trigonal SrBiSbO6 (P-31c)
functional: r2SCAN
volume: 15 Å3/atom

cubic CuNiCr4Se8 (F-43m)
functional: r2SCAN
volume: 20 Å3/atom

Ti3AlC (Pm-3m)
functional: r2SCAN
volume: 14 Å3/atom

orthorhombic Ag3ReCl8 (C222)
functional: r2SCAN+rVV10
volume: 25 Å3/atom

orthorhombic SrAlB3O7 (Cmme)
functional: r2SCAN
volume: 9 Å3/atom

TlBSe3 (Cc)
functional: r2SCAN
volume: 25 Å3/atom
measured: volume = 24.00 Å³/atom (diffraction)

hexagonal Al2(SeO3)3 (P6_3/m)
functional: r2SCAN
volume: 13 Å3/atom

Pb2O(SO4) (C2/m)
functional: r2SCAN
volume: 16 Å3/atom
measured: volume = 15.61 Å³/atom (diffraction)

Ge2As2Se5 (P-3m1)
functional: r2SCAN+rVV10
volume: 23 Å3/atom

hexagonal WO3 (P6_3/mcm)
functional: r2SCAN
volume: 15 Å3/atom
measured: WO3 (P21/c): volume = 13.22 Å³/atom (diffraction)

monoclinic FeAs2O6 (C2/m)
functional: r2SCAN+U
volume: 10 Å3/atom

BiI3-type FeCl3
functional: r2SCAN+U+rVV10
volume: 23 Å3/atom
measured: volume = 23.12 Å³/atom (diffraction)

orthorhombic AgTeO2(NO3) (Pbcn)
functional: r2SCAN
volume: 13 Å3/atom
measured: volume = 13.16 Å³/atom (diffraction)

tetragonal Mn2As (P4/nmm)
functional: r2SCAN
volume: 16 Å3/atom
measured: volume = 14.86 Å³/atom (diffraction)

monoclinic AgMo3O6(PO4)2 (P2_1/m)
functional: r2SCAN+U
volume: 13 Å3/atom
measured: volume = 12.81 Å³/atom (diffraction)

rhombohedral Ag4SnP10 (R3m)
functional: r2SCAN
volume: 20 Å3/atom

monoclinic La3Ga5NbO14 (C2)
functional: r2SCAN
volume: 13 Å3/atom